First-principles data

Within DFT-HSE06, a neutral copper-on-germanium antisite (Cu(Ge)) in CaCu2GaGe (Imm2, No. 44) (25-atom supercell, elemental reference states) (remark: doubtful: it includes the strain energy of another functional's geometry) is found to have a formation enthalpy of 1.09 eV.

The (100) surface of Ni3Sn2Sb (Cmcm) (11.8 Å film) was studied in DFT-PBEsol, where its γ_surf equals 1.42 J m-2.

Experiment gives Ru (hexagonal, P63/mmc) a band gap of 0 eV (a metal, no gap). Within DFT-HSE06, Ru (R-3m, No. 166) is found to have a calculated bandgap energy of 0.00 eV.

NbMoN (P3m1, No. 156) was studied in MACE-MPA-0 (machine-learned potential), where its lowest optical-branch frequency at the BZ center (negative for an imaginary mode) equals 111.0 cm⁻¹.

Within DFT-r2SCAN, sulfur replacing phosphorus (S(P)) in SrRhPF (P4/nmm, No. 129) (1/8 substitution) is found to have a unit cell dimension a of 3.997 Å, a lattice parameter c of 8.767 Å, an average distance from the impurity site to the 4 nearest atoms of 2.807 Å and a change in average atomic volume of -0.170 %.

Niobium replacing zirconium (Nb(Zr)) (11-fold site) in Zr6AuBi2 (P31m, No. 157) (1/18 substitution) was studied in WC (remark: doubtful: it includes the strain energy of another functional's geometry), where its substitution energy equals 1.21 eV.

In experiments on undoped AgInO2 (R-3m), the optical gap is 1.9 eV (optical onset). Within DFT-HSE06, vanadium replacing silver in delafossite AgInO2 (1/13 substitution) (remark: doubtful: the moment doesn't fit the electron count, so bands are partly filled on this k-mesh) is found to have a calculated width of the largest electronic gap close to E_F of 0.647 eV, a calculated energy of the lowest unoccupied state relative to the highest occupied state of 0.000 eV, a total magnetization of the cell of 2.25 μ_B and a maximum local spin moment of 1.842 μ_B.

Within DFT-HSE06, the (10-10) SrIrRh2Ga4 surface (R-3m, No. 166) (4.8-Å-thick slab) is found to have a calculated bandgap energy of 0.00 eV.

The (110) surface of BaCaHgBi2 (Cmc21) (9.4 Å film) was studied in HISS+SOC (remark: doubtful: it includes the strain energy of another functional's geometry), where its γ_surf equals 0.62 J m-2.

VCoPtPd (I-4m2, No. 119) was studied in DFT-PBEsol (remark: doubtful), where its magnetization M equals 0.14 μB/atom.

Ge3Si2C3 (Fmm2, No. 42) was studied in DFT-HSE06, where its calculated width of the largest electronic gap close to E_F equals 0.871 eV and its calculated energy of the lowest unoccupied state relative to the highest occupied state equals 0.871 eV.

Within TASK, the (11-20) surface of BeZn2Te3 (P3m1) (8.4 Å film) is found to have an ionization energy of 5.54 eV.